Simulation summary

compound	space group	case	functional	remark	result	experimental value
monoclinic Ga5InN6	Cm	-	GFN1-xTB (tight binding)	-	V/N 13.6 Å^3/atom	-
rhombohedral Cs6OCl4	R-3c	[0001] axis strained by +2%, remaining dimensions unchanged	LDA	-	electron effective mass m* 0.36 m₀	-
TaWCr2P4	Amm2	+2.25% shear strain between [100] and [010]	r²SCAN	-	density of states N(E) averaged over approximately E_F ± 0.2 eV 0.384 states/eV per atom; energy difference ΔE with respect to the unstrained lattice 4.040 meV per atom; shearing stress (τ) 4.197 GPa	-
Sc4AlGaN6	C2/m	-	PBEsol	-	minimum distance from N to its nearest neighbors 2.110 angstrom; longest N bond length in the first coordination shell 2.312 angstrom	-
trigonal Zn2SSe	P3m1	+2.25% biaxial strain parallel to (0001)	LAK	-	electron effective mass m* 0.19 m₀	-
orthorhombic BPS4	I222	+3.6% biaxial (001) strain at constant perpendicular cell length	r2SCAN+D3(BJ)	-	nearest-neighbor distance averaged over all atoms 1.968 angstrom; minimum distance from P to its nearest neighbors 2.058 angstrom; longest P bond length in the first coordination shell 2.058 angstrom	-
RuCo2Ni	P4/mmm	-	SCAN	-	net magnetization 1.40 μB per atom	-
rhombohedral InB4N5	R3m	-	PBE	-	density ρ 4.885 g cm⁻³; nearest-neighbor distance averaged over all atoms 1.644 angstrom; unit cell dimension a 2.619 angstrom; c 39.17 angstrom; mean distance d_avg of the 4 nearest atoms from the In site 2.545 angstrom	-
CeB6	Pm-3m	-	MACE-MPA-0 (machine-learned potential)	-	V/N 10.0 Å^3/atom	volume 10.16 Å³/atom (338 K, diffraction)
monoclinic K2PbSnO3	C2	-	PBE+D3(BJ)	doubtful	electron effective mass m* 0.48 m₀	-
trigonal InAl2N3	P3m1	-	PET-OMat-S (machine-learned potential)	-	lowest optical phonon frequency at Γ (imaginary shown as negative) 113.2 cm-1	-
orthorhombic Pb3HfNb2O9	Cmmm	-1.2% biaxial strain parallel to (001)	r²SCAN	-	unit cell dimension a 5.717 angstrom; b-axis length 17.05 angstrom; c 4.109 angstrom; density ρ 9.367 g cm⁻³; nearest-neighbor distance averaged over all atoms 2.178 angstrom; minimum distance from Hf to its nearest neighbors 2.044 angstrom	-